Simulation summary

## beta-GaAlO3, -1.6% [100] uniaxial strain
PBE results
calculated lowest direct band-gap energy E_dir: 3.711 eV
measured: GaAlO3 (alloy, R-3c): band gap 6.45 eV (film, XPS energy-loss onset)

## cubic NaScPd6O8 (sodium scandium palladium oxide) (No. 200)
PBE results
remark: doubtful; without LO-TO splitting
highest phonon wavenumber at q = 0 (without LO–TO splitting): 578 cm⁻¹

## tetragonal TiSiO4 (No. 109)
SevenNet-l3i5 (machine-learned potential) results
remark: without LO-TO splitting
highest phonon wavenumber at q = 0 (without LO–TO splitting): 841 cm⁻¹

## W2MoN3 (Imm2), +2.4% biaxial strain in the (001) plane
r2SCAN results
distance from W to its farthest first-shell neighbor: 2.262 angstrom
strain along the (001) plane normal: -1.606 %

## SiO2 (I41/amd)
PBE+D3 results
relative permittivity ε_r (electronic contribution, averaged over directions): 3.264
n_avg (long-wavelength limit, mean over directions): 1.807
birefringence Δn (n_e − n_o): 0.019
measured: SiO2 (amorphous): electronic permittivity 2.098 (extrapolated from visible refractive index, refractive index dispersion); SiO2 (amorphous, silica glass): refractive index 1.459 (fibre); SiO2 (phase not stated): size of the birefringence 0.009

## WMo3Te8 (Pmm2), +1.6% biaxial strain in the (010) plane
rev-vdW-DF2 results
remark: doubtful
conduction-band effective mass: 0.56 m0

## orthorhombic ordered TaAs0.5P0.5 (No. 44)
PET-OMAD-S (machine-learned potential) results
V/N: 16.3 Å^3/atom

## Cd2Hg6S7Se (Cm)
PET-OMAD-S (machine-learned potential) results
B_0: 57 GPa